First-principles data

trigonal W2MoVTe8 (space group P3m1, no. 156) / mBEEF / maximum site-projected spin moment: 1.350 μB
monoclinic NaSr2Fe2N3 (space group Cc, no. 9), using the NaBa2Fe2N3 cell parameters / r2SCAN meta-GGA / maximum site-projected spin moment: 2.887 μB
orthorhombic CrAs2 (space group Pnn2, no. 34), P = 10 GPa / MN12-SX / maximum site-projected spin moment: 3.051 μB
tetragonal CrZr2NbN4 (space group I-4m2, no. 119), FM ordering / HSE06 hybrid DFT / maximum site-projected spin moment: 3.224 μB
trigonal Cs2MoI3Br3 (space group P-3m1, no. 164) / HSE06 hybrid DFT / maximum site-projected spin moment: 1.798 μB
Sc2MnTiO6 (space group R3) / DFT (PBEsol) / maximum site-projected spin moment: 4.185 μB
Pb2FeTaO6 (space group Pmm2) / r2SCAN meta-GGA (remark: not the ground state) / maximum site-projected spin moment: 4.123 μB; vs lab value: Pb2FeTaO6 (alloy, R3m): ordered moment 3.08 μB (for Fe, 10 K, neutron powder diffraction)
GdAgSe2 (space group I41md), at 3 GPa / HSE06 hybrid DFT / maximum site-projected spin moment: 6.860 μB
GdSiO (space group R-3m) / HSE06 hybrid DFT / maximum site-projected spin moment: 6.849 μB
NbZrTi2O8 (space group P422) / MN15 / maximum site-projected spin moment: 0.784 μB
rhombohedral BaMoH6 (space group R-3m, no. 166) / HSE06 hybrid DFT / maximum site-projected spin moment: 2.346 μB
tetragonal GdNbO4, +2.4% (001) biaxial strain / DFT (PBEsol) / maximum site-projected spin moment: 6.786 μB / strain energy Es: 12.66 meV atom⁻¹ / average of the two in-plane principal stresses (tension taken as positive): 6.733 GPa
orthorhombic BaCu3O4 (space group Cmmm, no. 65), uniaxially strained by +2.25% along [001] / r2SCAN meta-GGA (remark: doubtful) / maximum site-projected spin moment: 0.525 μB / strain energy Es: 1.197 meV atom⁻¹
tetragonal GdZnAsO (space group P4/nmm, no. 129) / v2-sregTM / maximum site-projected spin moment: 6.780 μB
CsRbVF2Br4 (space group I-4m2) / HSE06 hybrid DFT / maximum site-projected spin moment: 1.005 μB
trigonal CuRhF6 (space group P-3, no. 147) / r2SCAN meta-GGA (remark: doubtful: the run may have ended in a false, metastable or unconverged electronic or spin state) / maximum site-projected spin moment: 0.945 μB / ΔE relative to the R-3 configuration: 69.06 meV atom⁻¹
triclinic V2AgO6 (space group P-1, no. 2), P = 2 GPa / r2SCAN meta-GGA / maximum site-projected spin moment: 0.102 μB
tetragonal Rb2MgMnF6 (space group P4/mmm, no. 123) / rSCAN (remark: not the ground state) / maximum site-projected spin moment: 4.617 μB
monoclinic Mn3AlTe6 (space group Pm, no. 6), P = 1.5 GPa / HSE06 hybrid DFT / maximum site-projected spin moment: 4.189 μB
trigonal CsFeO6I (space group P312, no. 149), P = 5 GPa / DFT (PBEsol) / maximum site-projected spin moment: 1.666 μB
trigonal CsMnCoCl6 (space group P312, no. 149) / HSE06 hybrid DFT / maximum site-projected spin moment: 4.614 μB
cubic BaSrZrMnO6 (space group F-43m, no. 216), 120° magnetic spiral / DFT (PBEsol) / maximum site-projected spin moment: 2.318 μB / energy difference ΔE with respect to the FM-initialised solution: -37.67 meV per Mn atom
trigonal CuCoRhF6 (space group P312, no. 149), parallel spins / DFT (PBEsol) / maximum site-projected spin moment: 2.621 μB
Ga2CrTeO8 (space group Cmmm), +2.4% biaxial strain in the (001) plane, other dimensions held / r2SCAN meta-GGA / maximum site-projected spin moment: 2.164 μB / average of the two in-plane principal stresses (tension taken as positive): 9.872 GPa
orthorhombic CoC4N2H4Br2 (space group Cmmm, no. 65) / HISS / maximum site-projected spin moment: 0.896 μB
Ag2CrS2F (space group P-3m1), spins parallel / HSE06 hybrid DFT / maximum site-projected spin moment: 3.044 μB
K2RuCl6 (space group P-3m1) / r2SCAN meta-GGA (remark: doubtful: two programs disagree under PBEsol) / maximum site-projected spin moment: 1.473 μB
monoclinic C4H12CuN2O4 (space group P2_1/c, no. 14), P = 0.5 GPa / HSE06+D3 / maximum site-projected spin moment: 0.691 μB
Na2MnS2 (space group Ibam) / PBEsol+SOC (remark: not the ground state) / maximum site-projected spin moment: 4.134 μB / magnitude of the largest atomic orbital magnetic moment: 0.003 μB
tetragonal MnBiO4 (space group I4_1/amd, no. 141), 90° magnetic spiral / HSE06 hybrid DFT / maximum site-projected spin moment: 1.812 μB / energy difference ΔE with respect to the FM-initialised solution: 1.470 meV per Mn atom
rhombohedral ordered RbMo0.5W0.5Cl6 (space group R-3m, no. 166), +4.5% (0001) biaxial strain / HSE06 hybrid DFT / maximum site-projected spin moment: 0.875 μB
tetragonal TiVF6 (space group I4/mmm, no. 139) / PBEsol+U / maximum site-projected spin moment: 2.075 μB